Q: What does BEEF-vdW, with its ensemble's spread give for Al₃Pt₂ in P-3m1, No. 164?
A: The ΔH_f is -0.94 eV atom⁻¹.
As measured, it has a formation enthalpy of -475 kJ/mol (quoted from the de Boer and Pretorius compilations).

Task: estimate the r²SCAN+D3 result for tetragonal KO2 in I4/mmm.
Answer: net magnetization 0.33 μ_B/atom

Task: estimate the HSE06+D3 result for Co₃YB₂ in P6/mmm, No. 191.
Answer: spin magnetic moment of Co 1.12 Bohr magnetons

Task: estimate the PBE0 result for PtTe in R-3m, No. 166.
Answer: cell volume per atom 23.1 Å^3/atom
In experiments on it, the volume is 22.65 Å³/atom (diffraction).